Calculated properties

crystal	space group	system	theory	remark	result	experiment
Ga₂SeS	-	free-standing 2D crystal, +1% biaxial strain in its plane	RPBE	doubtful	E_vac − E_CBM 4.19 eV	-
RuCoNiSi₆	Imm2	-0.5% biaxial strain in the (001) plane	PET-OMat-S (machine-learned potential)	-	V/N 13.8 Å³/atom	-
TiTaRu2	P2/m	on the lattice of TiTaAl2	PBEsol	-	theoretical Eg 0.00 eV	-
chromium(VI) oxide (CrO₃)	Ama2	-1.2% biaxial strain in the (001) plane	PBE+D3(BJ)	doubtful	harmonic average of the effective mass of holes over crystal directions 2.549 m_e	-
Hf₄Zr₃Mn	Pmm2	+3.38% shear strain between [001] and [010]	PBE	-	magnetization M 0.43 Bohr magnetons per atom	-
wurtzite InN	P63mc	-	PET-OMAD-S (machine-learned potential)	without LO-TO splitting	highest-frequency Γ mode without LO–TO splitting 554 1/cm	InN (F-43m): highest zone-centre phonon 457 cm⁻¹ (film, Raman scattering)
BaSr₂Ti₃O₉	P4/mmm	+3% uniaxial strain along [110]	PBEsol	-	harmonic average of the effective mass of holes over crystal directions 1.176 m_e; energy difference ΔE with respect to the unstrained lattice 9.139 meV/atom; tension-positive uniaxial stress 8.238 GPa	-
ZrTi₇Si₈	Pmmm	-	PET-MAD-S 1.6 (machine-learned potential)	-	formation energy per atom -0.53 eV per atom	-
InAl₅P₆	Cm	-	PET-OMAD-S (machine-learned potential)	-	compression modulus 79 GPa	-
NiCuIn	P3m1	-	PBE	-	average DOS within approximately ±0.2 eV of the Fermi level 0.503 states/eV per atom; Fermi velocity averaged over the Fermi surface 5.826 10⁵ m/s	-
Hf₆S₁₀TeSe	-	free-standing 2D crystal, +3% biaxial strain in its plane	PW91	-	E_vac − E_CBM 5.05 eV	-
scandium mononitride (ScN)	F4̄3m	on the lattice of GaN	r2SCAN	-	static relative permittivity 10.8	ScN (Fm-3m): static permittivity 29.5 (film, spectroscopic ellipsometry)
Ba₂ZrTiO₆	P4mm	at 6 GPa	PBEsol	-	V/N 13.3 Å³/atom	-
LiCoF₄	I4₁/amd	-	MACE-MPA-0 (machine-learned potential)	without LO-TO splitting	highest-frequency Γ mode without LO–TO splitting 480 1/cm	-
Si₄CGe₃	Amm2	+1% uniaxial strain along [010]	LDA	-	average DOS within approximately ±0.2 eV of the Fermi level 0.111 states/eV per atom	-
SrCaHfTiO₆	I4̄	-	MACE-MPA-0 (machine-learned potential)	-	formation energy per atom -3.40 eV per atom	-
SnPb2Si3Ge6	P31m	-0.8% biaxial strain in the (0001) plane	r2SCAN	-	lowest zone-center optical phonon frequency (negative if imaginary) 44.57 1/cm	-
NaLi₂F₃	P2/m	-1% biaxial strain in the (010) plane	PBE	doubtful	harmonic average of the effective mass of holes over crystal directions 2.476 m_e	-
HfTaB₂	P4/mmm	on the lattice of HfTaC2	PBEsol	-	compression modulus 321 GPa	-
Mg3ZnO4	Pm-3m	+2% biaxial strain in the (001) plane	rigid-ion Morse (force field)	-	lowest zone-center optical phonon frequency (negative if imaginary) 159.2 1/cm	-
Ga₄TeSeS₂	P3m1	-	r2SCAN	doubtful	average ε∞ 7.388	-
TiO2	P42/nmc	-	WC	-	formation energy per atom -3.24 eV per atom	TiO2 (phase not stated): formation enthalpy -224.6 kcal/mol
AuGaBr₄	C2/m	-	PBE+D3(BJ)	-	compression modulus 14 GPa	-
1T-SnSSe	-	+3.6% uniaxial strain along [11-20], other dimensions held	PBE+D3	-	average electron effective mass 0.38 m_e	-